First-principles data

* Fe₂NiPd in #25: LDA calculated band-gap energy 0.00 eV
* C₂La₃Sc₃Tl₂ in #115, (001) plane strained biaxially by +3%: PET-OMat-S (machine-learned potential) mean atomic volume 24.8 Å³/atom
* lanthanum arsenate in #141: LDA (remark: doubtful) smallest first-neighbour distance of arsenic 1.703 Å, longest As bond length in the first coordination shell 1.703 Å
* tetragonal barium titanate in #99, (001) plane strained biaxially by +1%: PBE (remark: without LO-TO splitting) highest optical phonon frequency at Γ 552 cm^-1; vs experimental value: unstrained BaTiO3 (P4mm): highest zone-centre phonon = 515 cm⁻¹ (single crystal, Raman)
* ordered CuBr₁.₅I₀.₅ in #187: SevenNet-0 (machine-learned potential) Hill-averaged shear modulus GH 8.30 GPa, modulus of elasticity (Hill average) 23.04 GPa, C11 34.40 GPa, C12 28.68 GPa, C13 25.02 GPa, C33 108.0 GPa
* AgNi₃Zn₄ in #65: PBE mean atomic volume 13.1 Å³/atom
* Ni3Fe in R-3m: PBE magnetic moment 1.10 μ_B/atom; vs experimental value: Ni3Fe (Cu3Au type, Pm-3m): saturation moment per atom = 1.2 μB (ordered, approximate)
* MgZnO2 in Cm: WC mean atomic volume 12.0 Å³/atom
* ordered Mo₀.₅W₀.₅S₂, 2D form, in-plane εxx = εyy = +3%: Stillinger-Weber (force field) (remark: without LO-TO splitting) highest optical phonon frequency at Γ 497 cm^-1
* AlAsCuI, 2D form, in-plane εxx = εyy = +1.2%: SCAN (remark: doubtful) WF 4.38 eV
* ordered In₀.₅Ga₀.₅S in #187: PBE+D3(BJ) me* 0.16 mₑ
* WMoN2Br2 in P-6m2, at 5 GPa: r2SCAN+rVV10 mean atomic volume 14.2 Å³/atom
* ordered In₀.₅Ga₀.₅Te in #187: PBE+D3(BJ) K0 25 GPa
* L12 Pt3Ag in Pm-3m: LDA frequency of the lowest Γ-point optical mode (negative values denote imaginary frequencies) 127.3 cm^-1
* Ge2SSe, sheet: MACE-MPA-0 (machine-learned potential) (remark: doubtful: it relaxed to a cell whose proportions differ from the given one's by over 8%) average in-plane Young's modulus Y2D 23.15 N/m
* pyrite-type platinum dibismuthide: PBE (remark: doubtful: it includes the strain energy of another functional's geometry) formation energy -0.21 eV per atom
* Mg₂Pb₃S₄Se in #44: PBEsol hole conductivity effective mass (directional harmonic mean) 0.383 mₑ
* Si₄Ti₃W in #6: PBE density of states within about 0.2 eV of the Fermi energy 0.583 states/eV per atom
* SrAl2HfO6 in R32, at 4.5 GPa: HSE06@PBE calculated band-gap energy 5.72 eV
* Ga2PAs in P3m1: GW (G0W0 from PBE) calculated lowest direct bandgap 1.408 eV; vs experimental value: GaP0.5As0.5 (alloy, F-43m): smallest direct gap = 2.04 eV (polycrystal, 1e+17 carriers per cm³, 300 K, electroreflectance)
* bct indium: PET-OMat-S (machine-learned potential) mean atomic volume 27.5 Å³/atom; vs experimental value: volume = 26.14 Å³/atom (diffraction)
* HfReS₃Se in #156, +1.5% [1-100]/[0001] shear strain: PBE+D3(BJ) average distance from each atom to its closest neighbor 2.484 Å, smallest first-neighbour distance of hafnium 2.504 Å, longest Hf bond length in the first coordination shell 2.648 Å
* ordered Ga₀.₅Al₀.₅Sb in #216: PET-OMAD-S (machine-learned potential) mean atomic volume 28.8 Å³/atom
* Ba₂CdHgSe₄ in #31: MACE-MPA-0 (machine-learned potential) K0 32 GPa